First-principles data

Task: estimate the GFN1-xTB (tight binding) result for a nanosheet of MoWS4 (+3% in-plane uniaxial strain perpendicular to the shortest lattice vector, other dimensions fixed).
Answer: lowest optical-branch frequency at the BZ center (negative for an imaginary mode) 112.9 cm^-1

Q: What does r2SCAN+rVV10 give for Sn9Si3O16 in C222, #21 (biaxially strained by +1.5% in the (001) plane) (remark: doubtful)?
A: The hole effective mass (harmonic mean over directions) is 2.036 m_e.

Q: What does r2SCAN give for NbW2MoS8 in Pmm2?
A: The DOS within ~0.4 eV of EF is 0.222 states/eV per atom.

Experiment gives SiO2 (P41212) a volume of 14.27 Å³/atom (diffraction).
Q: What does r2SCAN give for low cristobalite (silica)?
A: The V/N is 14.3 Å3/atom.

As measured, CdSiO3 (P21/c) has a volume of 12.62 Å³/atom (293 K, diffraction).
Q: What does SevenNet-l3i5 (machine-learned potential) give for CdSiO3 in C2/m?
A: The V/N is 11.0 Å3/atom.

Task: estimate the PBE+D3(BJ) result for PtSnS4 in P-3m1, #164 (fixed SnPtSe4 cell).
Answer: calculated smallest direct gap 1.100 eV

Q: What does PBE give for AlIn2YO6 in R3, #146 (-0.8% uniaxial strain parallel to [0001])?
A: The conduction-band effective mass is 0.29 m_e.

Q: What does PBE give for Pd3Co3FeMn in Pmmm, #47?
A: The DOS within ~0.2 eV of EF is 1.120 states/eV per atom, the spin polarization near EF is -18.32 % and the highest spin moment of any atom is 2.997 μ_B.